First-principles data

| formula | space group | case | functional | remark | result | measured |
|---|---|---|---|---|---|---|
| Ba3 O9 Sr1 Ta2 | No. 164 | - | PBEsol | - | one-third of the trace of the high-frequency dielectric tensor 4.445; static refractive index n(0) averaged over directions 2.108; refractive index difference n$_e$ − n$_o$ -0.076 | - |
| AlGaP2O8 | C2 | - | PBEsol | - | softest optical mode frequency at q = 0 (negative if unstable) 47.04 1/cm | - |
| Au3 Ba2 | No. 166 | - | PBEsol | - | volume per atom 30 A^3/atom | - |
| As4 B1 Ga2 In1 | No. 6 | - | r2SCAN | - | volume per atom 22 A^3/atom | - |
| CdN6 | C2 | - | HSE06 | - | density 2.969 g/cc; mean distance to the closest neighbouring atom 1.310 Å; lattice parameter along the a axis 13.95 Å; unit cell dimension c 5.615 Å; β (conventional cell) 105.1 °; average distance from the Cd site to its 4 nearest neighbors 2.270 Å | CdN6 (orthorhombic, Pbca): density = 3.24 g/cm³ (298 K) |
| Hg1 S5 Sn4 | No. 166 | lattice fixed to that of PbSn$_4$S$_5$ | PBEsol | - | softest optical mode frequency at q = 0 (negative if unstable) -38.09 1/cm | - |
| Ba1 Rb2 Se4 Th1 | No. 10 | - | PBEsol | - | softest optical mode frequency at q = 0 (negative if unstable) 44.07 1/cm; one-third of the trace of the high-frequency dielectric tensor 5.025; static refractive index n(0) averaged over directions 2.242 | - |
| CsCl-type CoAl | - | - | HSEsol | - | volume per atom 11 A^3/atom | - |
| ordered MnAl$_{0.75}$Ga$_{0.25}$Ge | No. 107 | - | r2SCAN | - | density 6.138 g/cc; mean distance to the closest neighbouring atom 2.517 Å; lattice parameter along the a axis 5.480 Å; unit cell dimension c 11.91 Å; average distance from the Mn site to its 12 nearest neighbors 2.645 Å | - |
| ordered SnS$_{0.2}$Se$_{0.6}$Te$_{0.2}$ | No. 160 | -0.75% [0001] uniaxial strain | HSE06 | - | volume per atom 28 A^3/atom | - |
| B2 Ga1 P3 | No. 156 | under biaxial strain of +0.8% in the (0001) plane | r2SCAN | - | volume per atom 15 A^3/atom | - |
| Ga4 Ti1 V2 | No. 139 | - | HSE06 | - | theoretical energy gap 0.0 eV | - |
| rutile SnO$_2$ | No. 136 | under biaxial strain of +0.75% in the (100) plane | r2SCAN | without LO-TO splitting | highest-frequency Γ mode without LO–TO splitting 759 1/cm | unstrained SnO2 (P42/mnm): highest zone-centre phonon = 781 cm⁻¹ (Raman) |
| Zn2ScIn3O8 | R-3m | - | r2SCAN+D3(BJ)-ATM | - | harmonic mean of the directional hole effective masses 1.308 m₀ | - |
| Mo2Ag2Cu | I4mm | +2.4% uniaxial strain along [001] | r2SCAN | - | mean density of states in a window of roughly ±0.2 eV centred on E$_F$ 0.675 states/eV per atom; energy relative to the unstrained structure 2.947 meV atom⁻¹; axial stress under uniaxial loading (tensile positive) 2.685 GPa | - |
| CdBe4S2Se3 | Imm2 | -1.5% uniaxial strain along [010] | r2SCAN | - | energy relative to the unstrained structure 1.604 meV atom⁻¹; axial stress under uniaxial loading (tensile positive) -1.931 GPa | - |
| Br4 Cs2 I2 Mn1 Sr1 | No. 139 | - | r2SCAN | - | softest optical mode frequency at q = 0 (negative if unstable) -26.29 1/cm | - |
| Ag1 Br3 Fr4 | No. 65 | - | r2SCAN+SOC | - | ΔE$_f$ -1.5 eV/atom | - |
| Ag1 Fe1 Ni1 | No. 107 | - | MN15-L | - | mean density of states in a window of roughly ±0.2 eV centred on E$_F$ 0.831 states/eV per atom; ⟨v$_F$⟩ 3.550 10⁵ m/s; spin polarization ratio near the Fermi energy -67.61 %; largest atomic spin magnetic moment 3.214 Bohr magnetons | - |
| C2 Si2 Ta1 V3 | No. 156 | - | HISS | - | mean density of states in a window of roughly ±0.2 eV centred on E$_F$ 0.198 states/eV per atom | - |
| In1 Ni2 Sc1 | No. 71 | - | r2SCAN+rVV10 | - | theoretical energy gap 0.0 eV | - |
| Al3 La1 | No. 221 | - | HSE06 | doubtful: it includes the strain energy of another functional's geometry | ΔE$_f$ -0.4 eV/atom | Al3 La1 (P63/mmc): formation enthalpy = -176 kJ/mol (powder, direct calorimetry) |
| Cu2Ga2Se3S | C2 | at 4 GPa | r2SCAN | - | softest optical mode frequency at q = 0 (negative if unstable) 62.83 1/cm | - |
| B20-type MnGe | - | - | HSE06 | - | net magnetic moment μ 1.9 Bohr magnetons per atom | saturation moment per atom = 0.95 μB (B20, in a saturating field, 5 K, approximate; field-induced technical saturation above about 13 T, helimagnet, magnetization curves) |
| Pt1 S3 Se3 Sn2 | No. 156 | +1.2% [0001] uniaxial strain | r2SCAN+D3(BJ) | - | softest optical mode frequency at q = 0 (negative if unstable) 18.88 1/cm | - |
| ordered GaP$_{0.8}$Sb$_{0.2}$ | No. 44 | (100)-plane biaxial strain: +1%, cell clamped out of plane | PBEsol | without LO-TO splitting | highest-frequency Γ mode without LO–TO splitting 364 1/cm | - |
| 1T-SiTe2 | P-3m1 | - | BEEF-vdW | - | volume per atom 29 A^3/atom | - |
| Sc2ZrPd2Pt | Immm | - | WC | - | mean density of states in a window of roughly ±0.4 eV centred on E$_F$ 0.578 states/eV per atom | - |
| Pd1 Ta4 | No. 69 | - | PBEsol | - | mean density of states in a window of roughly ±0.2 eV centred on E$_F$ 1.034 states/eV per atom; Hill-averaged shear modulus G$_H$ 54.49 GPa; VRH Young's modulus 150.5 GPa; Poisson's ratio (Hill) 0.381; isotropic aggregate V$_P$ 4.176 km/s; S-wave velocity of the polycrystalline material 1.832 km/s | - |
| Co6 Mg1 P4 | No. 187 | - | HSE06 | - | mean density of states in a window of roughly ±0.4 eV centred on E$_F$ 0.318 states/eV per atom | - |
| C1 Mo2 Si2 Sr1 | No. 123 | under +1.2% shear between [100] and [001] | PET-OMAD-S (machine-learned potential) | - | softest optical mode frequency at q = 0 (negative if unstable) 143.9 1/cm | - |
| Hg1 Ni7 | No. 225 | - | MACE-MPA-0 (machine-learned potential) | without LO-TO splitting | highest-frequency Γ mode without LO–TO splitting 277 1/cm | - |